DFT results

When the (100) facet of argutite (germanium dioxide) (4.4 Å thick film) is calculated with HSE06@PBE, the VBM depth below vacuum is 9.97 eV.
We ran PET-OMAD-S (machine-learned potential) on Ga7As4Sb3 (space group R3) and found that its bulk modulus K is 55 GPa.
When a sheet of rhombohedral graphite (C) (space group R-3m) (1 layer) is calculated with DFT (LDA) (remark: doubtful), the work function is 4.45 eV. In the lab, C (graphene, P63/mmc) shows a work function of 4.6 eV (monolayer).
When an ordered InAs0.6Sb0.4(100) slab (space group I-4m2) (6.7 Å thick film) is calculated with MACE-MPA-0+D3(BJ) (machine-learned potential), the surface energy γ is 0.63 J m⁻².
We ran DFT-PBEsol on InAlSc2Y4N8 (space group Pm) (remark: doubtful) and found that its electron effective mass is 0.30 m_0.
When an orthorhombic chromium arsenide(010) slab (5.4 Å thick film) is calculated with DFT (r2SCAN), the magnetization M is 1.51 μ_B/atom.
We ran DFT-PBEsol on W2Cd5ZnN8 (space group P1) and found that its directional harmonic mean hole mass ⟨1/mh*⟩⁻¹ is 1.256 m_0 and its Zn3WN4–Cd3WN4 mixing energy (Pmn21 endmembers as reference) is 4.142 meV/atom.
When AuPS4 (space group I-4) is calculated with HSEsol (remark: doubtful: the step to a band edge, which was taken from another method's bands, may not hold here), the calculated E_gap is 0.53 eV.
When an isolated sheet of WTaS4 is calculated with LDA+SOC, the DOS within ~0.4 eV of EF is 0.430 states/eV per atom.
We ran hybrid DFT (HSE06) on the (100) facet of Sc2O3 (scandium oxide) (space group C2/m) (16.9 Å thick film) and found that its calculated lowest direct bandgap is 5.529 eV. In experiments on bulk Sc2O3 (Ia-3), the optical gap is 5.65 eV (polycrystal, Tauc analysis of the UV absorption edge).
When a neutral vacancy on the Si sublattice in Hf3Si3N8 (space group R3) (28-atom supercell, referenced to the pure elements) is calculated with DFT (LDA) (remark: doubtful: it includes the strain energy of another functional's geometry), the ΔEf is 6.95 eV.
We ran DFT-PBEsol on a NiAs-type chromium monotelluride(10-10) slab (3.6 Å thick film) and found that its work function is 4.57 eV.
When an isolated sheet of Sb2SeTe2 (space group R3m) (2 layers thick) is calculated with DFT (LDA) (remark: doubtful), the VBM depth below vacuum is 4.73 eV.
When an ordered In0.8Ga0.2As(100) slab (space group Imm2) (8.6 Å thick film) is calculated with DFT (r2SCAN), the calculated lowest direct bandgap is 1.237 eV. Measurements on In0.8Ga0.2As (alloy, F-43m) find a band gap of 0.51 eV (film, 300 K, direct, epitaxial single crystal on (100) GaAs, n = 1e17 to 1e18 cm-3, electroreflectance).
When CaSrBr3Cl (space group R3m) is calculated with MACE-MPA-0 (machine-learned potential), the formation enthalpy is -2.28 eV per atom.
We ran PBE+D3 on a zinc blende magnesium telluride(110) slab (16.1 Å thick film) and found that its electron affinity χ is 2.91 eV.
We ran DFT-PBEsol on the (010) surface of orthorhombic ZnGeN2 (space group Pna21) (16.2 Å film) and found that its VBM depth below vacuum is 6.04 eV.
We ran PET-OMAD-S (machine-learned potential) on PTaC2 (space group R3m) and found that its volume is 11.5 Å3/atom.
We ran MACE-MPA-0 (machine-learned potential) on FeCrSeTe (space group P3m1) (remark: without LO-TO splitting) and found that its ω_max(Γ) is 166 cm-1.
When TiZrHf2Si4 (space group Pm) is calculated with DFT-PBEsol, the DOS within ~0.4 eV of EF is 0.325 states/eV per atom.
We ran HSE06@PBE on a sheet of Sb2Se3 (space group Pnma) (1 layer) and found that its electron affinity χ is 4.12 eV. Measurements on Sb2Se3 (Pnma) find an electron affinity of 4.15 eV.
We ran DFT-PBE on an AlMn3(110) slab (space group Fm-3m) (6.1 Å thick film) (remark: not the ground state; doubtful: the run may have ended in a false, metastable or unconverged electronic or spin state) and found that its work function is 4.79 eV.
We ran PET-OMAD-S (machine-learned potential) on a neutral vacancy on the N sublattice in WN (tungsten mononitride) (space group P63/mmc) (N-rich environment, 32 atoms per supercell) and found that its ΔEf is 1.12 eV.
We ran HSE06+D3(BJ) on ordered InS0.5Se0.5 (space group Cm) and found that its calculated E_gap is 1.31 eV.
When Ga2Ag2ZrSr (space group Imm2) is calculated with DFT (r2SCAN), the DOS within ~0.2 eV of EF is 0.631 states/eV per atom.
When an isolated sheet of GeSe2 (germanium diselenide) is calculated with DFT-PBE, the VBM depth below vacuum is 4.92 eV.
We ran DFT-PBEsol on a neutral S-on-Zn antisite defect (next to 1 S and 3 Se) in ordered ZnS0.5Se0.5 (space group R3m) (28-atom supercell, referenced to the pure elements) and found that its ΔEf is 3.44 eV.
When substitutional Al on the Ni site in D019 Ni3Zr (1 of 18 replaced) is calculated with DFT-PBEsol, the DOS within ~0.4 eV of EF is 0.484 states/eV per atom.
When a B2 TiRu(110) slab (space group Pm-3m) (10.8 Å thick film) is calculated with DFT-PBEsol, the work function is 4.57 eV.
We ran DFT-PBEsol on Zr substituting for In in corundum-type In2O3 (space group R-3c) (1 in 12) and found that its energy of substitution is -4.27 eV.
We ran DFT (r2SCAN) on ordered Hf0.5Zr0.5As (space group P-6m2) and found that its DOS within ~0.4 eV of EF is 0.328 states/eV per atom.
We ran PBEsol+D3(BJ) on an isolated sheet of ordered GaTe0.5Se0.5 (space group P3m1) (4 layers thick) and found that its cleavage energy is 0.51 J m⁻².